1. indium(II) sulfide (Cm): r²SCAN+rVV10 ρ 4.65 g/cc, ΔE vs. competing phases 36 meV atom⁻¹, E_coh 3.52 eV atom⁻¹; vs expt.: InS (Pnnm): density 5.18 g/cm³
2. Mg2TiO4 (P4122): DFT-PBEsol incompressibility 154 GPa; vs expt.: Mg2TiO4 (cubic inverse spinel, Fd-3m): bulk modulus 148 GPa (powder, 300 K, high-pressure XRD)
3. LaTiGe3 (P6_3/mmc): DFT (r2SCAN) modulus of elasticity in shear 67 GPa, E 163 GPa
4. FeTaSb7(BF4)7F36 (Pm): hybrid DFT (HSE06) calculated E_gap 5.1 eV
5. CsBeNbSe4 (I-4): DFT (r2SCAN) volume 31 Å³/atom
6. K2Zn7Sn2As8 (P-4m2): r²SCAN+rVV10 calculated E_gap 0.1 eV
7. BeV2O6 (P-1): r²SCANh formation energy -2.6 eV atom⁻¹
8. RbWF6 (R-3): hybrid DFT (HSE06) calculated E_gap 2.1 eV
9. Ti2Nb4N3Cl5F (Pc): r²SCAN+D4 ρ 4.80 g/cc, ΔE vs. competing phases 112 meV atom⁻¹, density of states at the Fermi level 0.32 per eV per atom
10. In2Rh2O7 (Fd-3m): DFT (r2SCAN) formation energy -1.3 eV atom⁻¹
11. calcium scandium oxide (Fd-3m): DFT (r2SCAN) ρ 3.46 g/cc, ΔE vs. competing phases 25 meV atom⁻¹, E_coh 6.74 eV atom⁻¹; vs expt.: CaSc2O4 (Pnma): density 3.89 g/cm³
12. Y3InAs2Te2 (P3m1): DFT (r2SCAN) formation energy -1.5 eV atom⁻¹
13. NbSbO5 (P2_1/c), V_O^0: DFT (r2SCAN) vacancy-induced change in total magnetic moment 0.00 μ_B
14. Cu2RuO5 (I4mm): r²SCAN+U+rVV10 ρ 4.01 g/cc, ΔE vs. competing phases 142 meV atom⁻¹
15. Ta7Se2S (Cm): r²SCAN+rVV10 magnetic moment 0.0 Bohr magnetons per atom
16. Ag3Ga4O8 (R-3m), (20-25) slab: DFT (r2SCAN) γ_surf 1.0 J/m^2
17. BiMgTe (R-3m): DFT (r2SCAN) calculated E_gap 0.0 eV
18. In3Hf6N4 (P-6m2): DFT (r2SCAN) incompressibility 159 GPa
19. BiAl2AsO6 (P-1): r²SCAN0 formation energy -2.3 eV atom⁻¹
20. Sc3Zr6C8 (P1), He_i: DFT (r2SCAN) interstitial helium binding energy -0.74 eV, effective volume of one added helium atom 3.2 Å³, change in total magnetic moment of the cell on adding one He atom -0.77 μ_B
21. Cs2(S7O22)(SO3) (P1): r²SCAN+rVV10 incompressibility 14 GPa
22. TaNb2Re3 (Cmmm), (100) slab: DFT (r2SCAN) γ_surf 3.2 J/m^2
23. erbium oxide fluoride (Pnma), Na_i: the study of a defect (r²SCAN, against HSE06's band edges, with one trapped carrier's self-interaction removed) E_f(defect) at EF = (EV + EC)/2 for the most favorable chemical potentials 2.88 eV, Na_i formation energy (EF at midgap, elemental Na reference) 2.88 eV
24. Ti2AuC (P-3m1): DFT (r2SCAN) modulus of elasticity in shear 74 GPa, E 191 GPa